{"compound": "LuMn2AlAs", "space_group": "I4mm", "method": "DFT-PBEsol", "V/N [A^3/atom]": 16}
{"compound": "Co3Pt2Ni3", "space_group": "P-4m2, No. 115", "system": "biaxially strained by +1.6% in the (001) plane", "method": "SevenNet-l3i5 (machine-learned potential)", "V/N [A^3/atom]": 12}
{"compound": "Ge2Bi2Te5", "space_group": "Cm, No. 8", "method": "PET-OMAD-S (machine-learned potential)", "V/N [A^3/atom]": 31}
{"compound": "cubic SrTiO3", "space_group": "Pm-3m", "system": "+1% biaxial strain in the (110) plane", "method": "rigid-ion Morse (force field)", "V/N [A^3/atom]": 12, "measured": "unstrained SrTiO3 (Pm-3m): volume = 11.91 Å³/atom (diffraction)"}
{"compound": "Co3Fe5", "space_group": "Cmm2, No. 35", "system": "under 12 GPa pressure", "method": "DFT-PBEsol", "V/N [A^3/atom]": 10}
{"compound": "Co2PCl", "space_group": "R3m, No. 160", "system": "under 2 GPa pressure", "method": "rev-vdW-DF2", "V/N [A^3/atom]": 16}
{"compound": "Co2TiAl4", "space_group": "Cm, No. 8", "method": "DFT-PBEsol", "V/N [A^3/atom]": 13}
{"compound": "Ta4Nb2N3", "space_group": "Cm", "system": "+2% biaxial strain in the (001) plane", "method": "DFT (r2SCAN)", "V/N [A^3/atom]": 14}
{"compound": "MgI2", "space_group": "R-3m, No. 166", "method": "DFT (LDA)", "V/N [A^3/atom]": 32, "measured": "MgI2 (P-3m1): volume = 34.18 Å³/atom (150 K, diffraction)"}
{"compound": "Sr2TiSnO6", "space_group": "P4/mmm", "method": "DFT (LDA)", "V/N [A^3/atom]": 12}
{"compound": "Hf3Zr4Pb", "space_group": "Pmm2", "method": "MACE-MPA-0 (machine-learned potential)", "V/N [A^3/atom]": 23}
{"compound": "In2AlN3", "space_group": "Cmc21, No. 36", "system": "-1% uniaxial strain parallel to [010]", "method": "DFT-PBEsol", "V/N [A^3/atom]": 13}